DFT results

rock salt sodium iodide (at 2 GPa) was studied in PBEsol (remark: without LO-TO splitting), where its maximum zone-center phonon frequency (no LO-TO splitting) equals 152 cm-1. As measured, NaI (Fm-3m) has a highest zone-centre phonon of 115 cm⁻¹ (film, far-infrared transmission). Within PET-OMAD-S (machine-learned potential), ordered Mg$_{0.5}$Cd$_{0.5}$Te (space group R3m) (remark: without LO-TO splitting) is found to have a maximum zone-center phonon frequency (no LO-TO splitting) of 245 cm-1. B1 tantalum carbide (-1.6% biaxial strain in the (001) plane) was studied in MACE-MPA-0 (machine-learned potential) (remark: without LO-TO splitting), where its maximum zone-center phonon frequency (no LO-TO splitting) equals 510 cm-1. Within LDA, IrCuAl$_2$ (space group P4/mmm) (on the lattice of NiCuAl2) (remark: without LO-TO splitting) is found to have a maximum zone-center phonon frequency (no LO-TO splitting) of 456 cm-1. B1 calcium selenide (-1% biaxial strain in the (001) plane) was studied in PBEsol (remark: without LO-TO splitting), where its maximum zone-center phonon frequency (no LO-TO splitting) equals 195 cm-1. In the lab, unstrained CaSe (Fm-3m) shows a highest zone-centre phonon of 168 cm⁻¹ (single crystal, infrared reflection). Within PBEsol, Ga$_2$AlAs$_2$Sb (space group I$\bar{4}$m2) (remark: without LO-TO splitting) is found to have a maximum zone-center phonon frequency (no LO-TO splitting) of 354 cm-1. InAlP2 (space group P3m1) was studied in PET-MAD-S 1.6+D3(BJ) (machine-learned potential) (remark: without LO-TO splitting), where its maximum zone-center phonon frequency (no LO-TO splitting) equals 416 cm-1. zinc aluminate spinel was studied in PBEsol (remark: without LO-TO splitting), where its maximum zone-center phonon frequency (no LO-TO splitting) equals 754 cm-1. Experiment gives ZnAl2O4 (Fd-3m) a highest zone-centre phonon of 758 cm⁻¹ (single crystal, Raman). Within r2SCAN, hcp cadmium (space group P6$_3$/mmc) (-0.8% uniaxial strain along [0001]) (remark: without LO-TO splitting) is found to have a maximum zone-center phonon frequency (no LO-TO splitting) of 87 cm-1. Within PBEsol, vacancy-ordered double perovskite cesium tellurium iodide (+0.8% biaxial strain in the (001) plane) (remark: without LO-TO splitting) is found to have a maximum zone-center phonon frequency (no LO-TO splitting) of 162 cm-1. Mg$_3$P$_2$ (magnesium phosphide) (space group P$\bar{3}$m1) was studied in PET-OMat-S (machine-learned potential) (remark: without LO-TO splitting), where its maximum zone-center phonon frequency (no LO-TO splitting) equals 331 cm-1. ZnSe (zinc selenide) (at 1.5 GPa) was studied in PBEsol (remark: without LO-TO splitting), where its maximum zone-center phonon frequency (no LO-TO splitting) equals 219 cm-1. Experiment gives ZnSe (zinc blende, F-43m) at ambient pressure a highest zone-centre phonon of 205 cm⁻¹ (powder, 300 K, Raman scattering). Within PBEsol, vacancy-ordered double perovskite cesium hexachlorostannate (space group Fm$\bar{3}$m) (remark: without LO-TO splitting) is found to have a maximum zone-center phonon frequency (no LO-TO splitting) of 293 cm-1. Measurements on Cs2SnCl6 (Fm-3m) find a highest zone-centre phonon of 308 cm⁻¹ (vacancy-ordered double perovskite, powder, Raman spectroscopy). Ti$_2$Pt$_2$GeSi (space group P$\bar{4}$m2) (+6.75% shear strain between [001] and [110]) was studied in PBEsol (remark: without LO-TO splitting), where its maximum zone-center phonon frequency (no LO-TO splitting) equals 343 cm-1. Within PET-OMat-S (machine-learned potential), Li$_2$CAs$_2$ (space group I4/mmm) (remark: without LO-TO splitting) is found to have a maximum zone-center phonon frequency (no LO-TO splitting) of 1037 cm-1. CsCl-type rubidium chloride was studied in PBE (remark: without LO-TO splitting), where its maximum zone-center phonon frequency (no LO-TO splitting) equals 84 cm-1. Experimentally, RbCl (Fm-3m) has a highest zone-centre phonon of 118 cm⁻¹ (film, far-infrared transmission).